First-principles data

According to PET-MAD-S 1.6+D3(BJ) (machine-learned potential), ZnSiN2 (R3m) (+0.8% biaxial strain in the (0001) plane) (remark: without LO-TO splitting) has a highest-frequency Γ mode without LO–TO splitting of 1020 1/cm.

At the DFT-PBEsol level, hexagonal MgLaTl (P-62m) shows a cell volume per atom of 27.6 A^3/atom. In the lab, it shows a volume of 28.07 Å³/atom (diffraction).

At the DFT-PBEsol level, orthorhombic Lu3La3Ga2O10 (Fmm2) shows a reciprocal of the direction-averaged inverse hole effective mass of 0.965 m₀.

According to DFT-PBE, monoclinic Be3Zn3S4Se2 (Cm) (uniaxial strain ε = -0.5% along [001]) has a cell volume per atom of 18.2 A^3/atom.